With HSE06, we obtain for Ca4YScTe6 (space group #12) a volume of 30 Å³ per atom.

With WC, we obtain for SrGe2Bi (space group #123) (remark: doubtful) a mean Fermi velocity of 5.406 10⁵ m/s.

With r2SCAN, we obtain for Ce2PdZnO6 (space group #148) (remark: doubtful: the gap is so narrow that the bands may be inverted) a mean electron effective mass of 6.61 electron masses.

With HISS, we obtain for BiFeB2O6 (space group #148) (remark: not the ground state) a hole mass (harmonic mean over directions) of 1.292 m_e, a shear modulus (Hill average) of 73.24 GPa, a Young's modulus (Hill average) of 192.5 GPa, an elastic constant C11 of 340.0 GPa, an elastic constant C12 of 137.5 GPa and an elastic constant C13 of 119.9 GPa.

With HSE06, we obtain for Fe3N2 (space group I4/mmm) (-0.75% uniaxial strain along [100]) (remark: not the ground state) a volume of 10 Å³ per atom.

With HSE06, we obtain for Y2CuGa (space group Fm-3m) a bulk modulus of 70 GPa.

With SevenNet-0 (machine-learned potential), we obtain for K5H4F (space group #166) (remark: without LO-TO splitting) a highest zone-center phonon frequency of 683 cm⁻¹.

Calculations on B4PAs2Sb (space group #160) (biaxially strained by +1% in the (11-20) plane, cell otherwise fixed) with HSE06 yield a lowest optical phonon at the zone centre (negative if imaginary) of 95.55 cm⁻¹.

Calculations on delafossite AgAlO2 (space group #166) (biaxially strained by +0.8% in the (0001) plane) with r2SCAN yield a volume of 11 Å³ per atom. As measured, unstrained AgAlO2 (P63/mmc) has a volume of 11.09 Å³/atom (diffraction).

With HSE06, we obtain for Cd2GeS4 (space group I-4) a density of 4.155 g/cm³, a mean distance to the nearest neighbour of 2.321 Å, a lattice constant a of 5.503 Å, a lattice constant c of 11.24 Å and a mean distance from the S site to its 3 nearest neighbours of 2.446 Å.

With r2SCAN, we obtain for Ga6N2P2SbAs (space group P1) (remark: without LO-TO splitting) a highest zone-center phonon frequency of 593 cm⁻¹.

With PBEsol, we obtain for AgBiOTe (space group P4/nmm) a formation energy of -0.6 eV per atom.

With PBEsol, we obtain for Au2Zn4GeSi (space group #187) (remark: doubtful) a density of states within about 0.2 eV of the Fermi level of 0.421 states/eV per atom.

With PBEsol, we obtain for Ba2PI (space group P-3m1) (remark: doubtful: two programs disagree under PBEsol) a mean lattice thermal conductivity at 300 K of 1.429 W/(m K), a lattice thermal conductivity across the c axis at 300 K of 1.617 W/(m K), a lattice thermal conductivity along the c axis at 300 K of 1.053 W/(m K) and a mean lattice thermal conductivity at 300 K with a single isotope of each element of 1.431 W/(m K).

Calculations on Na2LiN9 (space group #12) with PBEsol+D3(BJ)-ATM yield a volume of 13 Å³ per atom.

With MACE-MPA-0 (machine-learned potential), we obtain for Ta2WMoN4 (space group #25) (remark: without LO-TO splitting) a highest zone-center phonon frequency of 559 cm⁻¹.

With r2SCAN+D3(BJ)-ATM, we obtain for SrSnF6 (space group #149) a formation energy of -3.3 eV per atom.

With r2SCAN+D3(BJ), we obtain for Ca4MgZnP2As2 (space group #8) a mean electronic relative permittivity of 8.098 and a long-wavelength refractive index (mean over directions) of 2.846.

Calculations on Mg2ZnO3 (space group #131) with PBEsol+D3(BJ) yield a calculated band gap of 2.1 eV.

Calculations on Nb2TaC3 (space group #71) with PBEsol yield a bulk modulus of 329 GPa.

With HSE06+D3(BJ), we obtain for Y4Sb2S3 (space group #164) a calculated band gap of 0.0 eV.

With MS-PBEl, we obtain for CdZrCu4 (space group #216) a density of states within about 0.2 eV of the Fermi level of 0.195 states/eV per atom.

With MS-PBEl, we obtain for Cs4OI2 (space group I4/mmm) a formation energy of -1.4 eV per atom.

Calculations on Nb2Ru2CN (space group #6) with r2SCAN yield a calculated band gap of 0.0 eV.